With DFT-PBE, we obtain for SrY2Si2 (P4mm, #99) a formation energy of -0.27 eV atom⁻¹.
Calculations on TiNbS4 (R-3m, #166) with DFT-PBEsol yield a calculated electronic band gap of 0.00 eV.
With DFT (LDA), we obtain for InGaP2 (P3m1, #156) an average volume per atom of 22.3 Å^3/atom.
With DFT-PBE, we obtain for fluorite-type NiSi2 (-1% uniaxial strain along [110]) a near-Fermi-level density of states (DOS, window half-width ≈ 0.2 eV) of 0.294 states/eV per atom and a mean Fermi velocity ⟨v_F⟩ of 6.528 10⁵ m/s.
With DFT-PBE, we obtain for FeSi-type RuSi a softest optical mode frequency at q = 0 (negative if unstable) of 159.4 cm^-1.
Calculations on Hf3ZrSe8 (P2/m) (+1.5% biaxial strain in the (100) plane, other dimensions held) with HSE06@PBE yield a calculated electronic band gap of 1.04 eV.
Calculations on In2AlAs2Sb (Imm2, #44) with mBJ yield a calculated smallest valence-to-conduction band gap at the same k-point of 0.748 eV.
With DFT-r2SCAN, we obtain for Al2SiO5 (C2/c, #15) a shortest interatomic distance involving Al of 1.784 angstrom.
Calculations on TiCo2Al (P4/mmm) with DFT-r2SCAN yield an average volume per atom of 12.1 Å^3/atom.
Calculations on SrSn3 (Pm-3m, #221) with DFT-PBEsol yield a ρ of 6.744 g/cc, a nearest-neighbor distance averaged over all atoms of 3.381 angstrom, an a of 4.781 angstrom and an average distance from the Sr site to its 12 nearest neighbors of 3.381 angstrom.
With DFT (LDA), we obtain for TiCrC2 (R-3m, #166) a near-Fermi-level density of states (DOS, window half-width ≈ 0.2 eV) of 0.486 states/eV per atom and a mean Fermi velocity ⟨v_F⟩ of 2.864 10⁵ m/s.
With DFT-PBE, we obtain for NbSiC2 (P63mc, #186) (P3m1 order with 50% unlike pairs) (remark: doubtful: it includes the strain energy of another functional's geometry) an energy measured from that of the P3m1 ordering with an unlike-pair fraction of 25% of 95.99 meV atom⁻¹.
Calculations on InGa3N4 (P3m1, #156) (-3% uniaxial strain along [0001], other dimensions held) with HSE06@PBE yield a calculated electronic band gap of 2.12 eV. In the lab, In0.25Ga0.75N (alloy, wurtzite, P63mc) shows a band gap of 2.71 eV (film, spectroscopic ellipsometry).
Calculations on Cd3BeS2Se2 (Cmm2, #35) with DFT-r2SCAN yield an average volume per atom of 23.7 Å^3/atom.
Calculations on CuAlSn2P4 (I-4, #82) with DFT-PBEsol yield a formation energy of -0.21 eV atom⁻¹.
Calculations on Sc5InN6 (C2/m, #12) with DFT-PBEsol yield an average volume per atom of 11.4 Å^3/atom.